{"compound": "Ga3AlP3As", "space_group": "#6", "system": "V_P^{×} (next to 4 Ga), 32-atom simulation cell", "method": "HSE06", "calculated widest gap near the Fermi level [eV]": 0.780, "calculated gap between filled and empty levels [eV]": 0.000}
{"compound": "Bi2Sb4Se4Te5", "space_group": "#1", "system": "V_Sb^{×} (site 2 of 4), 30-atom simulation cell", "method": "HSE06+D3(BJ)", "calculated widest gap near the Fermi level [eV]": 0.505, "calculated gap between filled and empty levels [eV]": 0.000}
{"compound": "Mg2CdZn2O5", "space_group": "C2", "method": "optB88-vdW", "calculated widest gap near the Fermi level [eV]": 1.381, "calculated gap between filled and empty levels [eV]": 1.381}
{"compound": "BeCu2Br4", "space_group": "#121", "system": "Te_Br, 1 of 20 replaced", "method": "HSE06", "calculated widest gap near the Fermi level [eV]": 2.205, "calculated gap between filled and empty levels [eV]": 1.116, "net spin moment of the cell [μB]": 1, "largest spin moment on one atom [μB]": 0.294}
{"compound": "pyrope garnet Mg3Al2Si3O12", "system": "V_O^{×}, 80-atom simulation cell", "method": "PBEsol", "calculated widest gap near the Fermi level [eV]": 3.337, "calculated gap between filled and empty levels [eV]": 3.337, "observed": "undoped Mg3Al2Si3O12 (pyrope, Ia-3d): band gap = 8.7 eV (300 K, normal-incidence specular reflectance)"}
{"compound": "In2GeSiO7", "space_group": "Cm", "system": "Sc substituting for In, 1 in 6", "method": "SCAN+rVV10", "calculated widest gap near the Fermi level [eV]": 3.316, "calculated gap between filled and empty levels [eV]": 3.316}
{"compound": "SrTeO3", "space_group": "#14", "method": "HSE06", "calculated widest gap near the Fermi level [eV]": 5.096, "calculated gap between filled and empty levels [eV]": 5.096}
{"compound": "InAl6Sb7", "space_group": "#160", "system": "Si_Sb (site 2 of 7), dopant: Si, 3.57%", "method": "r2SCAN+rVV10+SOC", "calculated widest gap near the Fermi level [eV]": 0.982, "calculated gap between filled and empty levels [eV]": 0.000}
{"compound": "MgCdSe2", "space_group": "#156", "system": "V_Se^{×} (site 6 of 6), 48-atom simulation cell", "method": "HSE06", "calculated widest gap near the Fermi level [eV]": 1.297, "calculated gap between filled and empty levels [eV]": 1.297}
{"compound": "ZrI2", "system": "Br substituting for I (site 1 of 2) in a sheet, 1 in 24", "method": "HSE06", "calculated widest gap near the Fermi level [eV]": 0.874, "calculated gap between filled and empty levels [eV]": 0.874}
{"compound": "FrTl3I4", "space_group": "#65", "method": "BEEF-vdW", "calculated widest gap near the Fermi level [eV]": 2.620, "calculated gap between filled and empty levels [eV]": 2.620}
{"compound": "Ga5Al3As8", "space_group": "#1", "method": "B3LYP", "calculated widest gap near the Fermi level [eV]": 2.028, "calculated gap between filled and empty levels [eV]": 2.028}
{"compound": "Ba2Cd2Sb3", "space_group": "#12", "system": "Ag_Cd (site 1 of 2), dopant: Ag, 25%", "method": "HSE06", "calculated widest gap near the Fermi level [eV]": 0.289, "calculated gap between filled and empty levels [eV]": 0.000}
{"compound": "Rb2PdH6", "space_group": "Fm-3m", "system": "neutral H vacancy, 36-atom cell", "method": "HSE06", "calculated widest gap near the Fermi level [eV]": 1.857, "calculated gap between filled and empty levels [eV]": 1.843, "net spin moment of the cell [μB]": 1, "largest spin moment on one atom [μB]": 0.207}
{"compound": "Mo4Se5Te3", "space_group": "#6", "method": "HSEsol", "calculated widest gap near the Fermi level [eV]": 1.143, "calculated gap between filled and empty levels [eV]": 1.143}
{"compound": "MgZn2SSe2", "space_group": "#44", "method": "LDA", "calculated widest gap near the Fermi level [eV]": 1.718, "calculated gap between filled and empty levels [eV]": 1.718}
{"compound": "Sb2S2Se", "space_group": "#12", "method": "rVV10", "calculated widest gap near the Fermi level [eV]": 0.583, "calculated gap between filled and empty levels [eV]": 0.583, "observed": "Sb2S2Se (alloy, Pnma): band gap = 1.42 eV (film, optical transmission)"}
{"compound": "Li2O", "space_group": "Fm-3m", "system": "Sc substituting for Li, 1 in 32", "method": "WC", "remark": "doubtful: the moment doesn't fit the electron count, so bands are partly filled on this k-mesh", "calculated widest gap near the Fermi level [eV]": 4.310, "calculated gap between filled and empty levels [eV]": 0.000, "observed": "undoped Li2O (Fm-3m): band gap = 8.0 eV"}
{"compound": "Na2PtS2", "space_group": "Cmc21", "system": "Te substituting for S (7-fold site), 1 in 12", "method": "DD-RSH-CAM", "calculated widest gap near the Fermi level [eV]": 2.768, "calculated gap between filled and empty levels [eV]": 2.768}
{"compound": "ZnSnO3", "space_group": "#155", "system": "H_i^{×}, 40-atom simulation cell", "method": "HSE06", "calculated widest gap near the Fermi level [eV]": 2.778, "calculated gap between filled and empty levels [eV]": 0.000, "observed": "ZnSnO3 (phase not stated): band gap = 3.5 eV (1e+20 carriers per cm³)"}
{"compound": "HfCrFeAl", "space_group": "#216", "system": "Os_Fe, 1 of 8 replaced", "method": "HSE06", "remark": "doubtful", "calculated widest gap near the Fermi level [eV]": 1.101, "calculated gap between filled and empty levels [eV]": 1.101, "net spin moment of the cell [μB]": 24, "largest spin moment on one atom [μB]": 3.653}
{"compound": "NaBa3BiO6", "space_group": "#167", "system": "F_O, 1 of 24 replaced", "method": "optPBE-vdW", "calculated widest gap near the Fermi level [eV]": 1.314, "calculated gap between filled and empty levels [eV]": 0.284}
{"compound": "SrCa5O6", "space_group": "#12", "method": "DD-RSH-CAM", "calculated widest gap near the Fermi level [eV]": 6.996, "calculated gap between filled and empty levels [eV]": 6.996}
{"compound": "t-ZrO2", "system": "Mo_Zr, 1 of 8 replaced", "method": "HSE06", "calculated widest gap near the Fermi level [eV]": 3.475, "calculated gap between filled and empty levels [eV]": 3.475, "net spin moment of the cell [μB]": 2, "largest spin moment on one atom [μB]": 1.704, "observed": "undoped ZrO2 (tetragonal, P42/nmc): band gap = 5.8 eV"}
{"compound": "K2Na2SSe", "space_group": "#99", "method": "HSE06", "calculated widest gap near the Fermi level [eV]": 3.206, "calculated gap between filled and empty levels [eV]": 3.206}
{"compound": "Si2N2O", "space_group": "#36", "system": "Ru_Si, dopant: Ru, 25%", "method": "PBEsol", "remark": "doubtful", "calculated widest gap near the Fermi level [eV]": 0.906}
{"compound": "Al4ZrTiO10", "space_group": "#38", "method": "DSH", "calculated widest gap near the Fermi level [eV]": 6.876, "calculated gap between filled and empty levels [eV]": 6.876}
{"compound": "AlBNP", "space_group": "#26", "system": "V_Al^{×}, 64-atom simulation cell", "method": "r²SCAN", "remark": "doubtful: the moment doesn't fit the electron count, so bands are partly filled on this k-mesh", "calculated widest gap near the Fermi level [eV]": 0.801, "calculated gap between filled and empty levels [eV]": 0.000}
{"compound": "Sc4C3", "space_group": "#220", "system": "Fe_Sc, 1 of 16 replaced", "method": "M06-2X", "remark": "doubtful: the moment doesn't fit the electron count, so bands are partly filled on this k-mesh", "calculated widest gap near the Fermi level [eV]": 0.989, "calculated gap between filled and empty levels [eV]": 0.000, "net spin moment of the cell [μB]": 3.25, "largest spin moment on one atom [μB]": 3.165}
{"compound": "4H-SnS2", "space_group": "#186", "system": "Zn_Sn, 1 of 8 replaced", "method": "MGGAC", "calculated widest gap near the Fermi level [eV]": 1.314, "calculated gap between filled and empty levels [eV]": 0.000, "observed": "undoped SnS2 (4-layer polytype, P63mc): band gap = 2.22 eV (optical absorption)"}
{"compound": "Ag2RuBr6", "system": "neutral Ag vacancy in a sheet, 36-atom cell", "method": "HSE12s", "remark": "doubtful", "calculated widest gap near the Fermi level [eV]": 0.498}
{"compound": "InGa3N4", "space_group": "#160", "system": "Ge_In, 1 of 4 replaced", "method": "HSE06", "calculated widest gap near the Fermi level [eV]": 1.910, "calculated gap between filled and empty levels [eV]": 0.000, "observed": "In0.25Ga0.75N (alloy, wurtzite, P63mc): band gap = 2.71 eV (film, spectroscopic ellipsometry)"}